Calculated properties

Task: estimate the DFT-LDA result for trigonal C3GePb4 (P3m1).
Answer: volume 20 Å³ per atom

Task: estimate the DFT (PBEsol) result for Cd3Zn3S5Se (Cm) (+1% biaxial strain in the (001) plane, other dimensions held).
Answer: hole mass (harmonic mean over directions) 0.321 m_e, energy relative to the unstrained cell 1.798 meV/atom and mean in-plane stress, positive in tension 1.461 GPa

Task: estimate the DFT (PBEsol) result for a freestanding sheet of ordered GeS0.5Se0.5 (biaxial strain ε_∥ = +2%).
Answer: calculated smallest direct gap 1.195 eV

Task: estimate the DFT (PBEsol) result for cubic Al2Ni (Fm-3m) (remark: without LO-TO splitting).
Answer: highest zone-center phonon frequency 318 cm⁻¹

Task: estimate the PET-OMat-S (machine-learned potential) result for triclinic ordered Ta0.5Nb0.5P (P1).
Answer: volume 16 Å³ per atom

Task: estimate the MACE-MPA-0 (machine-learned potential) result for orthorhombic Fe2MnNi5 (C222).
Answer: formation energy 0.0 eV per atom

Q: What does DFT (PBE) give for naquite (iron monosilicide)?
A: The volume is 11 Å³ per atom.

Q: What does DFT-LDA give for cubic perovskite SrNbO3 (Pm-3m) (-1% uniaxial strain along [110])?
A: The volume is 13 Å³ per atom.
Experimentally, unstrained SrNbO3 (Pnma) has a volume of 13.07 Å³/atom (diffraction).

Q: What does DFT (PBEsol) give for SiO2 (Cc) (-1.2% uniaxial strain along [010])?
A: The mean electron effective mass is 0.55 electron masses.
In the lab, SiO2 (amorphous) shows an electron mass of 0.5 m_e (film, tunnelling effective mass, thermally grown thin oxide, Fowler-Nordheim tunnelling).

Task: estimate the DFT (PBEsol) result for tetragonal CaF2 (calcium fluoride) (P42/mnm) (at 2.5 GPa).
Answer: lowest optical phonon at the zone centre (negative if imaginary) -41.01 cm⁻¹

Task: estimate the DFT (PBEsol) result for Ba2CoSi2O7 (P-421m).
Answer: largest spin moment on one atom 2.542 μB

Task: estimate the DFT (PBEsol) result for a freestanding sheet of BiInSb4Te9 (biaxial strain ε_∥ = -1.6%).
Answer: energy relative to the unstrained cell 3.900 meV/atom and mean in-plane stress, positive in tension -1.273 N/m

Q: What does DFT (PBEsol) give for orthorhombic Co11Pt (Pmm2) (at 10 GPa)?
A: The volume is 10 Å³ per atom.

Task: estimate the DFT (PBE) result for rhombohedral Al2O3 (alumina) (R-3) (biaxially strained by -3% in the (0001) plane).
Answer: energy relative to the unstrained cell 30.23 meV/atom and mean in-plane stress, positive in tension -17.99 GPa

Task: estimate the DFT (PBE) result for InAl2PAs2 (Imm2).
Answer: volume 24 Å³ per atom

Q: What does HSE06@PBE give for cubic barium fluoride (biaxially strained by -2% in the (110) plane)?
A: The calculated smallest direct gap is 8.787 eV.
When unstrained BaF2 (fluorite, Fm-3m) is measured, the smallest direct gap is 11.0 eV (single crystal, Γ15-Γ1 interband transition, above exciton peak, reflection spectra).

Task: estimate the AM05 result for MgHfO3 (Pm-3m).
Answer: volume 13 Å³ per atom

Task: estimate the r2SCAN meta-GGA result for Zn3P2 (Pn-3m).
Answer: formation energy -0.1 eV per atom
When Zn3P2 (P42/nmc) is measured, the formation enthalpy is -38 kcal/mol (298 K).

Q: What does EAM (force field) give for L10 AuCu (P4/mmm)?
A: The volume is 14 Å³ per atom.
In experiments on it, the volume is 14.39 Å³/atom (diffraction).

Task: estimate the DFT (PBEsol) result for rhombohedral ordered Sc0.5Ga0.5N (R-3m).
Answer: static dielectric constant 46

Q: What does DFT (PBEsol) give for Al2PAs (P-4m2) (remark: doubtful)?
A: The mean electron effective mass is 0.31 electron masses.

Task: estimate the DFT (PBE) result for a freestanding sheet of GeSe (germanium selenide) (biaxial strain ε_∥ = -1.5%).
Answer: electron affinity 3.4 eV

Q: What does DFT (PBEsol) give for orthorhombic Hf2O8SiZr (Pmm2) (at the lattice parameters of Hf2ZrTiO8)?
A: The calculated band gap is 1.4 eV.

Q: What does PBE+D3(BJ) give for monoclinic Cl4CuIn (P2/m) (at 4 GPa)?
A: The longest distance from Cu to its first shell of neighbours is 2.489 Å and the change in volume is -11.76 %.

Task: estimate the DFT-LDA result for orthorhombic Ni3Pd (Pmm2).
Answer: volume 11 Å³ per atom

Task: estimate the DFT (PBEsol) result for rhombohedral ordered GaP0.625As0.25Sb0.125 (R3m).
Answer: volume 22 Å³ per atom

Q: What does GFN1-xTB (tight binding) give for IrPtNi6Si8 (Pm) (remark: doubtful: it relaxed to a cell whose proportions differ from the given one's by over 8%)?
A: The volume is 14 Å³ per atom.

Task: estimate the HSE06@PBE result for elpasolite dipotassium sodium hexafluoroaluminate.
Answer: calculated band gap 9.4 eV

Task: estimate the DFT (PBEsol) result for Cs4Au6S5 (P31m) (at 0.5 GPa).
Answer: hole mass (harmonic mean over directions) 2.503 m_e

Task: estimate the PBE+D3(BJ) result for WMoS2Se2 (P-6m2).
Answer: formation energy -0.8 eV per atom

Task: estimate the DFT-LDA result for cubic Hg2O (mercury(I) oxide) (Pn-3m) (at 1 GPa).
Answer: volume 22 Å³ per atom

Q: What does MACE-MPA-0 (machine-learned potential) give for hexagonal Ru3Si2Y (P6/mmm)?
A: The formation energy is -0.7 eV per atom.